First-principles data

At the PET-MAD-S 1.6 (machine-learned potential) level, LiPtIn2 (Fm-3m) shows a longitudinal speed of sound in a polycrystal of 3.579 km/s, a transverse speed of sound in a polycrystal of 1.806 km/s and an elastic Debye temperature of 232.2 K.
At the CHGNet 0.3.0 (machine-learned potential) level, Ni3CdO4 (No. 221) shows a longitudinal speed of sound in a polycrystal of 6.197 km/s, a transverse speed of sound in a polycrystal of 2.786 km/s and an elastic Debye temperature of 425.0 K.
Measurements on Ni (Fm-3m) find a longitudinal speed of sound of 6040 m/s, or 6.04 km/s (298 K), a transverse speed of sound of 2.972 km/s (commercially pure) and a Debye temperature of 375 K (coarse-grained). According to SevenNet-0 (machine-learned potential), Ni (nickel) has a longitudinal speed of sound in a polycrystal of 6.094 km/s, a transverse speed of sound in a polycrystal of 3.034 km/s and an elastic Debye temperature of 459.0 K.
According to PBEsol, Al8As7P (No. 25) has a longitudinal speed of sound in a polycrystal of 6.005 km/s, a transverse speed of sound in a polycrystal of 3.371 km/s and an elastic Debye temperature of 395.0 K.
According to SevenNet-0 (machine-learned potential), TiGd3C (No. 221) has a longitudinal speed of sound in a polycrystal of 3.836 km/s, a transverse speed of sound in a polycrystal of 2.090 km/s and an elastic Debye temperature of 237.1 K.
In the lab, Ta (Im-3m) shows a longitudinal speed of sound of 4.16 km/s (polycrystal), a transverse speed of sound of 2.031 km/s (298 K, quasi-isotropic) and a Debye temperature of 240 K (bcc). At the PET-MAD-S 1.6 (machine-learned potential) level, bcc tantalum shows a longitudinal speed of sound in a polycrystal of 3.331 km/s, a transverse speed of sound in a polycrystal of 1.469 km/s and an elastic Debye temperature of 187.9 K.
According to LDA, RbAu (rubidium auride) (No. 221) has a longitudinal speed of sound in a polycrystal of 2.138 km/s, a transverse speed of sound in a polycrystal of 1.105 km/s and an elastic Debye temperature of 119.2 K.
As measured, Al (Fm-3m) has a longitudinal speed of sound of 6.26 km/s (polycrystal, 293 K), a transverse speed of sound of 3.04 km/s (polycrystal, 295 K) and a Debye temperature of 395 K (approximate value). According to SevenNet-l3i5 (machine-learned potential), Al (Fm-3m) has a longitudinal speed of sound in a polycrystal of 6.041 km/s, a transverse speed of sound in a polycrystal of 2.539 km/s and an elastic Debye temperature of 336.0 K.
At the MACE-MPA-0 (machine-learned potential) level, Ag3Ta (No. 221) shows a longitudinal speed of sound in a polycrystal of 3.726 km/s, a transverse speed of sound in a polycrystal of 1.694 km/s and an elastic Debye temperature of 216.4 K.
At the PET-OMat-S (machine-learned potential) level, AgAu3 (No. 221) (in the Au3Zn lattice) shows a longitudinal speed of sound in a polycrystal of 3.270 km/s, a transverse speed of sound in a polycrystal of 1.147 km/s and an elastic Debye temperature of 150.4 K.
When Te (P3221) is measured, the longitudinal speed of sound is 2610 m/s, or 2.61 km/s (hexagonal, 293 K), the transverse speed of sound is 1.41 km/s (polycrystal, 98% dense, ultrasonic pulse-echo) and the Debye temperature is 153 K (trigonal). At the SevenNet-0 (machine-learned potential) level, trigonal tellurium (remark: doubtful: it relaxed to a cell whose proportions differ from the given one's by over 8%) shows a longitudinal speed of sound in a polycrystal of 3.151 km/s, a transverse speed of sound in a polycrystal of 1.165 km/s and an elastic Debye temperature of 123.1 K.
At the MACE-MPA-0 (machine-learned potential) level, BaSrTi2O6 (BST50) (No. 225) shows a longitudinal speed of sound in a polycrystal of 7.630 km/s, a transverse speed of sound in a polycrystal of 4.439 km/s and an elastic Debye temperature of 628.5 K.
When YAlO3 (perovskite structure, Pnma) is measured, the longitudinal speed of sound is 8.12 km/s (polycrystal) and the transverse speed of sound is 4.57 km/s (polycrystal). According to SevenNet-l3i5 (machine-learned potential), cubic perovskite yttrium orthoaluminate has a longitudinal speed of sound in a polycrystal of 8.285 km/s, a transverse speed of sound in a polycrystal of 4.819 km/s and an elastic Debye temperature of 731.9 K.
According to PBEsol, NiRh2 (No. 164) has a longitudinal speed of sound in a polycrystal of 6.263 km/s, a transverse speed of sound in a polycrystal of 3.486 km/s and an elastic Debye temperature of 496.5 K.
According to SevenNet-0 (machine-learned potential), Sn2CaBaO6 (No. 225) has a longitudinal speed of sound in a polycrystal of 6.418 km/s, a transverse speed of sound in a polycrystal of 3.674 km/s and an elastic Debye temperature of 503.1 K.
At the PET-MAD-S 1.6 (machine-learned potential) level, PbSc3C (No. 221) shows a longitudinal speed of sound in a polycrystal of 5.401 km/s, a transverse speed of sound in a polycrystal of 3.318 km/s and an elastic Debye temperature of 409.9 K.
According to rev-vdW-DF2, GaSc3C (No. 221) has a longitudinal speed of sound in a polycrystal of 7.363 km/s, a transverse speed of sound in a polycrystal of 4.630 km/s and an elastic Debye temperature of 582.5 K.
At the PET-OMat-S (machine-learned potential) level, OsMoTa2 (No. 225) shows a longitudinal speed of sound in a polycrystal of 5.082 km/s, a transverse speed of sound in a polycrystal of 2.752 km/s and an elastic Debye temperature of 359.5 K.
In experiments on CuO (C2/c), the Debye temperature is 390 K (calorimetric, low-temperature heat capacity). At the PET-OMat-S (machine-learned potential) level, rock-salt cupric oxide shows a longitudinal speed of sound in a polycrystal of 5.135 km/s, a transverse speed of sound in a polycrystal of 1.210 km/s and an elastic Debye temperature of 193.9 K.
According to PET-MAD-S 1.6 (machine-learned potential), fluorite-type Sn2Pt (No. 225) has a longitudinal speed of sound in a polycrystal of 3.197 km/s, a transverse speed of sound in a polycrystal of 1.464 km/s and an elastic Debye temperature of 173.5 K.
According to PET-MAD-S 1.6 (machine-learned potential), TlPbI3 (Pm-3m) (on the lattice of CsPbI3) has a longitudinal speed of sound in a polycrystal of 2.012 km/s, a transverse speed of sound in a polycrystal of 1.002 km/s and an elastic Debye temperature of 90.19 K.
At the MACE-MPA-0 (machine-learned potential) level, Ni4ScY3Sb4 (No. 215) shows a longitudinal speed of sound in a polycrystal of 5.064 km/s, a transverse speed of sound in a polycrystal of 2.896 km/s and an elastic Debye temperature of 347.4 K.
According to PET-MAD-S 1.6 (machine-learned potential), WSe3 (tungsten triselenide) (No. 221) has a longitudinal speed of sound in a polycrystal of 4.289 km/s, a transverse speed of sound in a polycrystal of 1.950 km/s and an elastic Debye temperature of 212.5 K.
At the PBE+D3(BJ) level, LiHgP (F-43m) (remark: doubtful) shows a longitudinal speed of sound in a polycrystal of 3.813 km/s, a transverse speed of sound in a polycrystal of 2.146 km/s and an elastic Debye temperature of 268.1 K.